When Cu2NiSn [Fm-3m] is calculated with optB86b-vdW, the formation energy from the elements is 0.0 eV/atom. In experiments on Cu2NiSn (alloy, Fm-3m), the formation enthalpy is -56.39 kJ/mol (298 K, tin solution drop calorimetry).
When Na2Ti3O7 [P21/m] is calculated with HSE06+D3, the calculated smallest valence-to-conduction band separation at the same k-point is 4.98 eV. When it is measured, the optical gap is 3.7 eV (pristine, undoped, UV-vis diffuse reflectance).
We ran rVV10 on chalcopyrite LiInTe2 [I-42d] and found that its cell parameter a is 6.514 Å and its c lattice constant is 12.887 Å. Measurements on LiInTe2 (I-42d) find a = 6.398, c = 12.46 Å (chalcopyrite).
We ran BEEF-vdW on Co3Al2Si3O12 [Ia-3d] and found that its formation energy from the elements is -2.2 eV/atom.